| Crystal | Symmetry | System | experiment | Functional | Remark | Result |
|---|---|---|---|---|---|---|
| MgZr2O5 | Cmcm | (001)-plane biaxial strain: +1.5% | - | GLLB-SC | doubtful | hole effective mass (harmonic mean over directions) 1.277 mₑ |
| CdCo2SiO5 | P4/nmm | - | - | PBE+U | - | largest local magnetic moment (spin contribution) 2.730 Bohr magnetons |
| YScGaN3 | P3m1 | - | - | PBEsol | - | E_form -1.28 eV/atom |
| MoHfO4 | Cmmm | at 8 GPa | - | PW91 | - | total magnetic moment per atom 0.33 μ_B/atom |
| TaNbAsP | Imm2 | - | - | PBE | - | average v_F 3.469 10⁵ m/s |
| MoNi | P4/mmm | - | - | PBE | - | average volume per atom 13.2 A^3/atom |
| Tl2Ga2SeTe3 | Fmm2 | uniaxial strain ε = +0.75% along [100] | - | PBEsol | - | lattice parameter a 6.710 angstrom; b-axis lattice constant 11.59 angstrom; c-axis length 11.73 angstrom; ρ 7.356 g cm⁻³; average nearest-neighbor distance 2.757 angstrom; shortest Tl–neighbor distance in the first coordination shell 3.355 angstrom |
| ordered W0.75Mo0.25Se3 | P4 | - | - | PBE+D3(BJ) | - | lattice parameter a 6.198 angstrom; c-axis length 11.53 angstrom; ρ 5.978 g cm⁻³; average nearest-neighbor distance 2.353 angstrom; shortest W–neighbor distance in the first coordination shell 2.251 angstrom; distance from tungsten to the furthest atom in its first coordination sphere 2.459 angstrom |
| Nb2CP | P63/mmc | - | - | PET-OMAD-S (machine-learned potential) | - | E_form -0.88 eV/atom |
| paraelectric hexagonal YGaO3 | - | - | - | r2SCAN | - | hole effective mass (harmonic mean over directions) 1.196 mₑ; ΔE relative to Pnma 24.45 meV per atom |
| NbZrCrN3 | I4mm | (001)-plane biaxial strain: -1% | - | PBE | - | average volume per atom 10.7 A^3/atom |
| MgCd2ZnO4 | P3m1 | - | - | SevenNet-l3i5 (machine-learned potential) | - | average volume per atom 14.6 A^3/atom |
| TiSn3S7Se | P3m1 | - | - | PBE+D3(BJ) | doubtful: the gap is so narrow that the bands may be crossed or inverted | calculated minimum vertical band gap 0.273 eV |
| spinel manganese gallate | - | - | - | PBEsol | - | frequency of the lowest Γ-point optical mode (negative values denote imaginary frequencies) 128.2 1/cm |
| HfZrN2 | C2 | - | - | SCAN | - | density of electronic states g(E) within roughly 0.4 eV on either side of the Fermi level 0.295 states/eV per atom |
| FeCo2Pd | Pmmm | - | - | PBE | - | calculated bandgap energy 0.00 eV |
| CoNi3Si8 | Pmmm | (001)-plane biaxial strain: +0.75% | - | GFN1-xTB (tight binding) | - | average volume per atom 14.7 A^3/atom |
| TaNbN2 | C2 | -1.2% uniaxial strain along [100] | - | LDA | doubtful | electron effective mass m* 0.47 mₑ |
| ScSbSe2Te | - | 2D slab, ε_biax = +1% in plane | - | HSE06 | - | calculated bandgap energy 1.13 eV |
| TiVS3Se | P3m1 | lattice parameters set to TiMoS3Se values | - | LDA (VWN) | - | total magnetic moment per atom 0.06 μ_B/atom |
| AuInCr4S8 | F-43m | - | - | PBEsol | - | density of electronic states g(E) within roughly 0.4 eV on either side of the Fermi level 0.118 states/eV per atom; spin polarisation near the Fermi level 31.70 %; largest local magnetic moment (spin contribution) 2.609 Bohr magnetons |
| Al2InGaO6 | P-3m1 | - | - | vdW-DF-C09 | - | electron effective mass m* 0.28 mₑ |
| InAl7N8 | Cm | +1.6% uniaxial strain along [100], other dimensions held | - | LDA | - | calculated minimum vertical band gap 2.576 eV |
| ordered Si0.5Ge0.5 | Cm | - | - | PBE | - | minimum nearest-neighbour distance for Si 2.374 angstrom |
| Ag2MnGeS4 | I-42m | - | - | PBE | not the ground state | hole effective mass (harmonic mean over directions) 0.675 mₑ; largest local magnetic moment (spin contribution) 4.610 Bohr magnetons |
| In3Al3N4P2 | P3m1 | - | - | PET-OMAD-S (machine-learned potential) | - | Voigt–Reuss–Hill shear modulus 42.74 GPa; Hill-averaged Young's modulus 114.1 GPa; elastic stiffness coefficient c11 167.2 GPa; elastic stiffness coefficient c12 87.65 GPa; elastic stiffness coefficient c13 79.42 GPa; elastic stiffness coefficient c33 214.8 GPa |
| ordered TiSe0.25S1.75 | - | 2D slab | - | LDA | - | work function Φ 5.79 eV |
| HgSiBi2 | P3m1 | - | - | MACE-MPA-0 (machine-learned potential) | - | frequency of the lowest Γ-point optical mode (negative values denote imaginary frequencies) 23.36 1/cm |
| ordered Hf0.75Zr0.25O2 | P-4m2 | - | - | HSE06@PBE | - | calculated minimum vertical band gap 6.423 eV |
| Ni2MnSi | Fm-3m | - | - | PBE | - | total magnetic moment per atom 0.94 μ_B/atom |
| L11 NiCu | - | - | - | PBE | - | average volume per atom 11.3 A^3/atom |
| löllingite-type ruthenium diarsenide | - | uniaxial strain ε = -1.5% along [010] | unstrained RuAs2 (Pnnm): volume 16.61 Å³/atom (diffraction) | PBE+SOC | - | average volume per atom 17.0 A^3/atom |